Simulation summary

rhombohedral CuAl in R-3m, uniaxial strain ε = +2.4% along [0001] by PBE => calculated E_gap 0.00 eV [measured: unstrained CuAl (C2/m): band gap = 0 eV (metallic, no gap)]
KCl by PET-OMAD-S (machine-learned potential) => Voigt–Reuss–Hill shear modulus 9.80 GPa, Young's modulus (Voigt–Reuss–Hill average) 24.86 GPa, single-crystal elastic constant C11 41.25 GPa, single-crystal elastic constant C12 6.20 GPa, single-crystal elastic constant C44 6.51 GPa, Hill-averaged Poisson ratio 0.268 [measured: shear modulus = 9.51 GPa (isotropic average of measured elastic constants), Young's modulus = 24.1 GPa, C11 = 40.5 GPa (298 K, isothermal), C12 = 6.98 GPa (single crystal, 295 K), C44 = 6.42 GPa (sylvite, single crystal, bending and torsion), Poisson's ratio = 0.278 (rock salt, 295 K, Hill average from single-crystal elastic constants, ultrasonic pulse)]
tetragonal TiPbO2Se in P4/mmm by MACE-MPA-0+D3(BJ) (machine-learned potential) => softest optical mode frequency at q = 0 (negative if unstable) -317.4 cm^-1
CuNiSe2 in P3m1 by PET-OMat-S (machine-learned potential) => bulk modulus K 73 GPa
tetragonal CrMnLaGe2 in I-4m2 by LDA (remark: not the ground state) => calculated E_gap 0.00 eV
InS, sheet, -1.2% uniaxial strain along a shortest lattice vector by r2SCAN => IP 6.70 eV
Sc5InN6 in C2/m by PBEsol => ΔEf -1.70 eV atom⁻¹
rhombohedral GaInSe3 in R3c by MACE-MPA-0 (machine-learned potential) => ΔEf -0.42 eV atom⁻¹
monoclinic Mn2K2Cs4O5 in C2/m by PBE+U => volume per atom 25.2 Å^3/atom
PtTiSe4, two-dimensional crystal, cell parameters taken from SnPtSe4 by PBE => IP 5.70 eV
rhombohedral NiCoSi4 in R-3m, (10-10) in-plane biaxial strain of +0.5% by SevenNet-l3i5 (machine-learned potential) => volume per atom 13.0 Å^3/atom
trigonal ScYO3 in P3m1 by MACE-MPA-0 (machine-learned potential) => volume per atom 12.7 Å^3/atom
PtCo2Ni in P3m1, -2.4% uniaxial strain along [1-100] by PBEsol => density of states within about 0.2 eV of the Fermi energy 0.875 states/eV per atom, mean Fermi velocity ⟨vF⟩ 3.582 10⁵ m/s, spin polarization ratio near the Fermi energy -59.69 %, maximum site-projected spin moment 1.740 Bohr magnetons, strain energy 7.384 meV/atom, axial stress under uniaxial loading (tensile positive) -8.302 GPa
BaPb3 in R-3m by r2SCAN => volume per atom 34.3 Å^3/atom
Li2InPb in Fm-3m by PBE+SOC (remark: doubtful) => mean Fermi velocity ⟨vF⟩ 10.39 10⁵ m/s
MgZn2O3 in Cmc21 by PET-OMat-S (machine-learned potential) => volume per atom 12.3 Å^3/atom
monoclinic ordered MgSe0.4Te0.6 in C2/m, +2.25% shear, axes [100] and [010] by PBE => nearest-neighbor distance averaged over all atoms 2.798 Å, smallest first-neighbour distance of magnesium 2.719 Å, distance from magnesium to the furthest atom in its first coordination sphere 3.059 Å
orthorhombic VGeSi in F222, (010) in-plane biaxial strain of +2.4% by r2SCAN => density of states within about 0.2 eV of the Fermi energy 0.653 states/eV per atom
tetragonal Nb2SnSrO6 in P4/mmm by PBEsol => volume per atom 13.0 Å^3/atom
Pt3Zn3AlSn in Amm2, at 6 GPa by PBE => calculated E_gap 0.00 eV
hexagonal Sn2Fe3Ni3 in P-6m2 by PBEsol => volume per atom 12.8 Å^3/atom
orthorhombic NiHfSi2 in Pmn2_1 by WC => density of states within about 0.2 eV of the Fermi energy 0.296 states/eV per atom
C in Ia-3 by non-SCC DFTB (tight binding) => Voigt–Reuss–Hill shear modulus 428.1 GPa, Young's modulus (Voigt–Reuss–Hill average) 916.2 GPa, ΔE (vs. R-3 phase) -166.7 meV/atom, Hill-averaged Poisson ratio 0.070, Vickers hardness HV from an empirical formula 64.65 GPa [measured: C (diamond, Fd-3m): shear modulus = 535 GPa (isotropic average), Young's modulus = 1200 GPa (natural diamond), Poisson's ratio = 0.07 (indenter), Vickers hardness = 10000 kgf/mm², or 98.067 GPa (natural)]
tetragonal ordered Ge0.5Si0.5O2 in I-4, uniaxial strain ε = +1% along [001] by PBEsol => average lateral strain -0.409 %
hexagonal Li3Sb in P63/mmc by PBEsol => softest optical mode frequency at q = 0 (negative if unstable) 54.01 cm^-1, mean high-frequency relative permittivity 8.328, polarization-averaged long-wavelength refractive index 2.886
orthorhombic Al4NbTi in Amm2 by PET-MAD-S 1.6 (machine-learned potential) => softest optical mode frequency at q = 0 (negative if unstable) 186.7 cm^-1
tetragonal VGaAg2Te4 in I-4, uniaxial strain ε = +3% along [001] by BLYP => magnetic moment per atom 0.25 μ_B/atom
L10 AuAg, uniaxial strain ε = +1% along [100] by r2SCAN => volume per atom 17.4 Å^3/atom
spinel FeCr2S4 in Fd-3m, at 8 GPa by PBE => magnetic moment per atom 0.29 μ_B/atom [measured: FeCr2S4 (normal spinel, Fd-3m) at ambient pressure: saturation moment per atom = 0.2686 μB (single crystal, 4.2 K, SQUID magnetometry)]
monoclinic Co2RuZrSi4 in Pm, under an applied pressure of 8 GPa by PBEsol => calculated E_gap 0.00 eV
SnGeTi4O12 in C2 by B3LYP => calculated direct band gap 5.479 eV
trigonal WSi3C4 in P3m1, (0001) in-plane biaxial strain of +2.25% by PBE => volume per atom 11.5 Å^3/atom